Calculated properties

Formula & Space group & Method & Remark & ΔE_f [eV/atom] & lab value \\
\hline
Mg4O3F2 & C2/m & DFT-PBEsol & - & -3.0 & - \\
Sr2TiNbO6 & I4/m & MS1 & - & -3.2 & - \\
InCu & P6_3/mmc & DFT-r2SCAN & - & 0.0 & - \\
Ti2N (dititanium nitride) & P-3m1 & TM & - & -1.4 & Ti2N (P42/mnm): formation enthalpy -397.4 kJ/mol (handbook value quoted as experimental) \\
MnNiF6 & R-3 & BLYP & doubtful: it includes the strain energy of another functional's geometry & -2.3 & - \\
CuAgMnSnSe4 & I-4 & PET-OMat-S (machine-learned potential) & - & -0.3 & - \\
In4N3P & P3m1 & DFT (LDA) & - & -0.1 & - \\
W3Mo5 & Im-3m & revTPSS & doubtful: it includes the strain energy of another functional's geometry & 0.0 & - \\
ordered Cs0.5K1.5Te & P-4m2 & DFT-PBEsol & - & -1.0 & - \\
RhNi2Mg3 & P4/mmm & TPSS & doubtful: it includes the strain energy of another functional's geometry & -0.2 & - \\
AgAuSn & R-3m & r2SCAN-L & - & 0.0 & - \\
PI3 (phosphorus triiodide) & P-1 & r2SCAN+D3(BJ) & - & -0.3 & PI3 (P63): formation enthalpy -0.118 eV/atom (298 K, relative to white phosphorus) \\
Ti2PtAl3 & R-3m & DFT-PBEsol & - & -0.7 & - \\
BaAg3Ga & I4mm & optB86b-vdW & doubtful: it includes the strain energy of another functional's geometry & -0.2 & - \\
HgP2 & Pna2_1 & r2SCAN+D4 & doubtful: it includes the strain energy of another functional's geometry & 0.0 & - \\
Y4AlGaSi4 & C2/m & DFT-r2SCAN & - & -0.8 & - \\